First-principles data

Crystal, Symmetry, System, Method, Remark, Result, experiment
M'-YTaO4, P2/c, -, r2SCAN, -, energy relative to the P-4m2 structure -237.6 meV/atom, -
ZnGaAlO4, "R3m, no. 160", -, PBEsol, doubtful, hole mass (harmonic mean over directions) 1.210 m_e, -
rock-salt NaCl, Fm-3m, -, r2SCAN, -, volume 22 Å³/atom, "volume 22.43 Å³/atom (298 K, diffraction)"
BiSn, Fm-3m, +2% uniaxial strain along [110], RPBE, -, volume 33 Å³/atom, -
Sr2CrN3, "P-1, no. 2", under 12 GPa, PBEsol, -, calculated band gap 0.5 eV, -
Mg3SSe2, "P-6m2, no. 187", -, LDA, -, hole mass (harmonic mean over directions) 0.567 m_e, -
Hf2ZrGeO8, "R3m, no. 160", -, r2SCAN+D3(BJ)-ATM, -, calculated smallest direct gap 2.807 eV, -
NbTiO4, Pmn21, -, PBEsol, -, volume 11 Å³/atom, -
W3ZrS4Se4, "P-6m2, no. 187", -, rSCAN, -, density of states within about 0.4 eV of the Fermi level 0.194 states/eV per atom, -
KScAg4O4, "I-4m2, no. 119", under 5 GPa, mBJ, -, calculated smallest direct gap 1.962 eV, -
In4GaAs2Bi3, "I-4m2, no. 119", -, PBE, -, formation energy 0.0 eV/atom, -
LiGdOS, "P4/nmm, no. 129", -, MACE-MPA-0 (machine-learned potential), -, bulk modulus 73 GPa, -